[HSE] Mg2TiNbO6 (R3, No. 146): average volume per atom = 10.7 A^3/atom
[HSE] L1₂-ordered Pt3Ag, -1% uniaxial strain along [110]: average volume per atom = 15.5 A^3/atom; vs measured: unstrained Pt3Ag (Pm-3m): volume 14.83 Å³/atom (diffraction)
[PET-MAD-S 1.6 (machine-learned potential)] Hg2Zn3S2Te3 (R3m, No. 160): average volume per atom = 27.4 A^3/atom
[r²SCAN] Ta2HfNbC2 (P-1): average volume per atom = 14.4 A^3/atom
[GGA-PBEsol] Sc2ZrZn6 (P6/mmm, No. 191): average volume per atom = 16.6 A^3/atom
[HISS] Y2NBi (P4/nmm, No. 129): average volume per atom = 23.2 A^3/atom
[r2SCAN+D4] cadmium dolomite (CdMgC2O6): average volume per atom = 10.2 A^3/atom; vs measured: volume 10.30 Å³/atom (diffraction)
[GGA-PBEsol] Ni3In2Ag (P6/mmm, No. 191): average volume per atom = 16.4 A^3/atom
[HSE] Ga2Sc2BN5 (Imm2): average volume per atom = 11.2 A^3/atom
[SOGGA11] ScAsSe (I4/mmm): average volume per atom = 19.6 A^3/atom
[GGA-PBEsol] delafossite CoPdO2 (R-3m): average volume per atom = 10.1 A^3/atom
[PET-MAD-S 1.6 (machine-learned potential)] Y2SbTe (R-3m, No. 166): average volume per atom = 29.6 A^3/atom